compound & space group & case & functional & remark & result & experiment \\
\hline
Sr2Pd2Ag & P4/mbm & (100) surface, 18.5 Å film & HSE06 hybrid DFT & - & DOS within ~0.2 eV of E$_{F}$ 0.368 states/eV per atom & - \\
TbAl2Ge2 & P-3m1 & - & CHGNet 0.3.0 (machine-learned potential) & - & mean atomic volume 21.2 Å³ per atom & volume = 20.72 Å³/atom (diffraction) \\
Ti8C4NO3 & R-3m & - & r2SCAN meta-GGA & - & DOS within ~0.4 eV of E$_{F}$ 0.374 states/eV per atom & - \\
ZrNb3Al2C2 & P3m1 & P substituting for C (next to 3 Nb and 3 Zr), 1 in 8 & HSE06 hybrid DFT & - & DOS within ~0.4 eV of E$_{F}$ 0.325 states/eV per atom & - \\
Ti$_{2}$Si$_{2}$MoC$_{5}$ & R3m & neutral v$_{\mathrm{C}}$ center (next to 1 Mo and 3 Si), 40-atom cell, from the pure elements & HSE06 hybrid DFT & doubtful: it includes the strain energy of another functional's geometry & formation enthalpy 1.26 eV & - \\
ordered K$_{0.5}$Na$_{0.5}$MgP & P4mm & - & r2SCAN meta-GGA & - & unit-cell edge length a 4.382 Å; unit-cell edge length c 7.283 Å & - \\
CsH$_{4}$AlO$_{2}$F$_{4}$ & C2/c & neutral Al$_{\mathrm{i}}$ center, 24-atom cell & DFT-LDA & - & total magnetic moment per cell 1 μB & - \\
gadolinium pyrosilicate & P2$_{1}$/c & - & DFT (PBEsol) & - & magnetic moment per atom 1.27 μB/atom & - \\
ordered In$_{0.8}$Al$_{0.2}$P$_{0.8}$As$_{0.2}$ & I$\bar{4}$m2 & - & HSE06 hybrid DFT & - & calculated max. energy gap near E$_{F}$ 1.533 eV; calculated ε(lowest unoccupied) − ε(highest occupied) 1.533 eV & - \\
PtCo$_{4}$Ir$_{3}$ & P4mm & - & DFT (PBEsol) & - & bulk elastic modulus 288 GPa & - \\
ordered HfS$_{1.5}$Te$_{0.5}$ & C2/m & 2D sheet, 1 layer & HISS+SOC & - & calculated lowest direct band-gap energy E$_{dir}$ 0.926 eV & - \\
Cu$_{4}$AuLa & F$\bar{4}$3m & Ag$_{\mathrm{Au}}$ center, 1 in 4 & vdW-DF-C09 & - & DOS within ~0.4 eV of E$_{F}$ 0.453 states/eV per atom & - \\